Q: What does DFT-r2SCAN give for Eu3PbO (space group Pm-3m)?
A: The K0 is 53 GPa.

Task: estimate the DFT-r2SCAN result for Sr3SnS4 (space group Pmmm).
Answer: K0 54 GPa

Q: What does r²SCAN+U give for spinel MnRh2O4?
A: The K0 is 189 GPa.

Q: What does DFT-r2SCAN give for Ba2Ta2O7 (space group Fd-3m)?
A: The K0 is 168 GPa.

Task: estimate the DFT-r2SCAN result for BN (space group P63/mmc).
Answer: K0 130 GPa
Measurements on it find a bulk modulus of 36.5 GPa (hexagonal (graphite-like), 300 K).

Q: What does DFT-r2SCAN give for V6Mo5Al (space group Immm)?
A: The K0 is 221 GPa.

Q: What does r²SCAN+U give for Mn5Ti(PO4)6 (space group P1)?
A: The K0 is 131 GPa.

Task: estimate the DFT-r2SCAN result for NaNi4P3 (space group P4/mmm).
Answer: K0 144 GPa

Task: estimate the DFT-r2SCAN result for VTcGa (space group I4mm).
Answer: K0 195 GPa

Task: estimate the DFT-r2SCAN result for Ti4ZnSi7 (space group I-4m2).
Answer: K0 135 GPa

Task: estimate the DFT-r2SCAN result for fluorite-type PtGa2.
Answer: K0 135 GPa

Q: What does r²SCAN+rVV10 give for InGeAs (space group Imm2)?
A: The K0 is 61 GPa.

Task: estimate the DFT-r2SCAN result for FeCo10B3 (space group Fm-3m).
Answer: K0 224 GPa

Q: What does r²SCAN+rVV10 give for ZrSe5 (space group Cmcm)?
A: The K0 is 30 GPa.

Q: What does DFT-r2SCAN give for antiperovskite Ti3InC?
A: The K0 is 157 GPa.

Task: estimate the DFT-r2SCAN result for ErZnAsO (space group P4/nmm).
Answer: K0 87 GPa

Q: What does r²SCAN+rVV10 give for In2S3 (space group Imm2)?
A: The K0 is 30 GPa.
As measured, In2S3 (I41/amd) has a bulk modulus of 63 GPa (powder, high-pressure X-ray diffraction).

Q: What does DFT-r2SCAN give for Sr3Rh2O7 (space group I4/mmm)?
A: The K0 is 150 GPa.

Task: estimate the r²SCAN+rVV10 result for Cs2Mg3Te4 (space group Ibam).
Answer: K0 20 GPa

Task: estimate the DFT-r2SCAN result for NH4CaCl3 (space group Pmc21).
Answer: K0 28 GPa

Q: What does DFT-r2SCAN give for Ti3Se4 (space group P63/m)?
A: The K0 is 56 GPa.

Task: estimate the DFT-r2SCAN result for SiC4H8Br4 (space group P-421c).
Answer: K0 7 GPa

Q: What does DFT-r2SCAN give for Mn2Rh (space group I4/mmm)?
A: The K0 is 133 GPa.

Task: estimate the DFT-r2SCAN result for β-Mg3As2 (space group P-3m1).
Answer: K0 59 GPa

Q: What does DFT-r2SCAN give for Li2IrF6 (space group P-31m)?
A: The K0 is 67 GPa.

Q: What does r²SCAN+rVV10 give for C6H14N4 (space group C2/c)?
A: The K0 is 12 GPa.

Q: What does DFT-r2SCAN give for Ba2PCl (space group R-3m)?
A: The K0 is 30 GPa.

Task: estimate the r²SCAN+rVV10 result for Ba2NiZn (space group P63/mmc).
Answer: K0 19 GPa

Task: estimate the r²SCAN+rVV10 result for YBiO3 (space group R3c).
Answer: K0 71 GPa

Q: What does DFT-r2SCAN give for MgTi3N (space group Pm-3m)?
A: The K0 is 149 GPa.

Task: estimate the DFT-r2SCAN result for LiCdSb (space group F-43m).
Answer: K0 42 GPa

Q: What does DFT-r2SCAN give for Ca(SCN)2 (space group C2/c)?
A: The K0 is 33 GPa.